Calculated properties

intermetallic Y<sub>31</sub>NbAg<sub>32</sub> [Im-3m], spin polarization neglected; r²SCAN; mean atomic volume: 23.6 Å3/atom
InMg<sub>2</sub>SbO<sub>6</sub> [R3]; r²SCAN; mean atomic volume: 11.2 Å3/atom
intermetallic LaMg<sub>3</sub>Ag<sub>2</sub> [P6/mmm]; r2SCAN+rVV10; mean atomic volume: 23.0 Å3/atom
K3In2Te4 [Pnnm]; r2SCAN+rVV10; mean atomic volume: 37.7 Å3/atom
Bi2O2S [Pnnm]; HSE06; mean atomic volume: 17.9 Å3/atom
nickel iridium fluoride (NiIr<sub>2</sub>F<sub>9</sub>) [P321]; r²SCAN; mean atomic volume: 12.8 Å3/atom
titanium nitride (Ti<sub>3</sub>N<sub>2</sub>) [P-3m1]; r²SCAN; mean atomic volume: 11.3 Å3/atom
Al<sub>2</sub>Mg<sub>2</sub>Te<sub>2</sub>S<sub>3</sub> [P-3m1]; r2SCAN+rVV10; mean atomic volume: 24.0 Å3/atom
magnesium ruthenium germanide (MgRuGe) [Pnma]; r2SCAN+rVV10; mean atomic volume: 16.1 Å3/atom
ScNaP<sub>2</sub>O<sub>7</sub> [P2<sub>1</sub>/c]; r2SCAN+rVV10; mean atomic volume: 12.6 Å3/atom [expt.: volume = 13.09 Å³/atom (293 K, diffraction)]
Co2GaGe2 [P-3m1]; r²SCAN; mean atomic volume: 13.4 Å3/atom
zirconium cobalt nitride (Zr<sub>6</sub>Co<sub>2</sub>N) [P2<sub>1</sub>/c]; r²SCAN; mean atomic volume: 18.1 Å3/atom